Calculated properties

| compound | symmetry | case | functional | remark | result | expt. |
|---|---|---|---|---|---|---|
| TaWCo₃Ni₃ intermetallic | Amm2, No. 38 | - | EAM (force field) | - | bulk elastic modulus 163 GPa | - |
| As₂Te₅ | C2/m, No. 12 | - | rev-vdW-DF2 | - | lattice constant a 14.07 angstrom; cell length b 4.090 angstrom; c-axis lattice parameter 9.427 angstrom; volumetric mass density 6.097 g/cm^3; average nearest-neighbour interatomic distance 2.775 angstrom; β angle of the conventional unit cell 127.7 degrees | - |
| Sr₂AgO₂I | R3̄m, No. 166 | using the Sr₂AgO₂Br cell parameters | r2SCAN meta-GGA | - | average nearest-neighbour interatomic distance 2.357 angstrom; average I-site bond length (6 nearest neighbors) 3.344 angstrom | - |
| Cd₃ZnS₃Se | R3m, No. 160 | using the Pb₃ZnS₃Se cell parameters | DFT (PBEsol) | - | average nearest-neighbour interatomic distance 2.509 angstrom; average Cd-site bond length (6 nearest neighbors) 2.958 angstrom | - |
| TiMnCo6 | P4/mmm | - | DFT-LDA | - | magnetic moment 0.04 μB per atom | - |
| MgLa3O | Pm-3m | at 1 GPa | DFT-LDA | - | DOS within ~0.2 eV of E_F 0.791 states/eV per atom | - |
| Sc₆Bi₂SbS₃ | C2/m, No. 12 | - | PET-OMat-S (machine-learned potential) | without LO-TO splitting | highest phonon wavenumber at q = 0 (without LO–TO splitting) 285 cm^-1 | - |
| VAg8 | I4/mmm | spins ferromagnetic | BEEF-vdW | - | computed bandgap 0.00 eV | - |
| Nb₅Mn₄Ru intermetallic | P4/mmm, No. 123 | - | DFT-LDA | - | DOS within ~0.2 eV of E_F 0.522 states/eV per atom | - |
| O'3-NaNiO₂ | - | (001) in-plane biaxial strain of -1.5% | DFT (PBEsol) | - | average volume per atom 9.6 Å³ per atom | unstrained NaNiO2 (C2/m): volume = 9.98 Å³/atom (diffraction) |
| BaCaTa2O6 | P4/mmm | - | r²SCAN+rVV10 | - | DOS within ~0.2 eV of E_F 0.241 states/eV per atom | - |
| Mg₂BeCd₃Te₆ (magnesium beryllium cadmium telluride) | P3m1, No. 156 | - | PET-MAD-S 1.6 (machine-learned potential) | - | heat of formation -0.68 eV atom⁻¹ | - |
| TiTcPtAl intermetallic | F4̄3m, No. 216 | - | vdW-DF2 | - | polycrystalline longitudinal elastic wave velocity v_l 5.633 km s⁻¹; transverse elastic wave velocity in the polycrystal 3.145 km s⁻¹; Debye temperature from elastic wave velocities 416.6 K | - |
| Fe₆CoSi (iron cobalt silicide) | P4/mmm, No. 123 | (110) in-plane biaxial strain of +0.5% | DFT (PBEsol) | - | average volume per atom 10.8 Å³ per atom | - |
| C₁₆H₄₈Ge₄Tl₂P₂ | P1̄, No. 2 | - | evGW0@r²SCAN | - | computed lowest direct bandgap 5.558 eV | - |
| CdTe (cadmium telluride) | P4₂/mnm, No. 136 | sheared by +1.12% between the [001] and [110] axes | HSE06 hybrid DFT | - | computed bandgap 1.62 eV | unstrained CdTe (cubic, F-43m): band gap = 1.45 eV |